Calculated properties

| Compound | Space group | Theory | Result | experiment |
|---|---|---|---|---|
| BaMgBiF | P4/nmm | HSE06 | calculated least direct gap 1.50 eV; density 5.99 g/cm³; energy above competing phases -19 meV/atom | band gap 0.9 eV (LaOAgS-type (1111) tetragonal, powder, diffuse reflectance) |
| Tc2OBr4Cl2 | C2/m | r²SCAN+rVV10 | calculated band gap 0.62 eV | - |
| ZrSnO4 | P2/c | r²SCAN+rVV10 | volume 12.1 Å³/atom | - |
| Na7Mn2Cl8F3 | Cmcm | r²SCAN+U | volume 21.2 Å³/atom | - |
| GaAsO3 | P6322 | r²SCAN+rVV10 | volume 13.1 Å³/atom | - |
| PbTaO4 | P-1 | r²SCAN+rVV10 | calculated least direct gap 1.66 eV | - |
| BaY2NiO5 | Immm | r²SCAN+U | energy of formation -3.13 eV/atom | - |
| RbMnVO4 | P63 | r²SCAN+U | energy of formation -2.34 eV/atom | - |